Simulation summary

## MoSSe (P$\bar{6}$m2), -1.5% strain applied along the [11$\bar{2}$0] axis
PBE+D3(BJ) results
c lattice constant: 12.41 angstrom
mass per unit volume: 6.284 g/cc
nearest-neighbor distance averaged over all atoms: 2.456 angstrom
minimum distance from S to its nearest neighbors: 2.405 angstrom
maximum distance from S to its first-shell neighbors: 2.417 angstrom
average Poisson strain: 0.268 %

## TiWRu$_2$ (P4/mmm), (001)-plane biaxial strain: -3%
PET-OMAD-S (machine-learned potential) results
E(ε) − E(0): 27.07 meV atom⁻¹
average of the two in-plane principal stresses (tension taken as positive): -10.10 GPa

## Na$_4$SrTe$_2$F$_2$ (P4/mmm)
PBE+D3(BJ) results
mean atomic volume: 29.7 Å3/atom

## TiO$_2$ (P3$_2$21), (11$\bar{2}$0)-plane biaxial strain: +1.2%
PBEsol results
mean atomic volume: 19.9 Å3/atom
observed: unstrained TiO2 (P42/mnm): volume = 10.41 Å³/atom (diffraction)